HSE06 gives B₂NiPd (space group Pmn2₁) a formation energy of -0.1 eV atom⁻¹.
WC gives CuGaY₂ (space group Fm3̄m) a formation energy of -0.4 eV atom⁻¹.
PBEsol predicts that As₂In₄PSb (space group P4̄m2) has a formation energy of -0.1 eV atom⁻¹.
r2SCAN-L predicts that CuNb2Sb3 (space group P-4m2) has a formation energy of -0.2 eV atom⁻¹.
PBEsol predicts that NaCd2InSe3S (space group Cm) has a formation energy of -0.7 eV atom⁻¹.
MS2 predicts that NbNi (space group P4/mmm) has a formation energy of -0.1 eV atom⁻¹. Experiment gives NbNi (phase not stated) a formation enthalpy of -45.2 kJ/mol, or -0.234 eV/atom.
LDA predicts that L12 TiPd3 (space group Pm-3m) has a formation energy of -0.7 eV atom⁻¹. As measured, TiPd3 (P63/mmc) has a formation enthalpy of -260 kJ/mol (powder, direct synthesis calorimetry).
SevenNet-l3i5 (machine-learned potential) predicts that Cl₂Cs₂F₃Zn (space group Cmmm) has a formation energy of -2.0 eV atom⁻¹.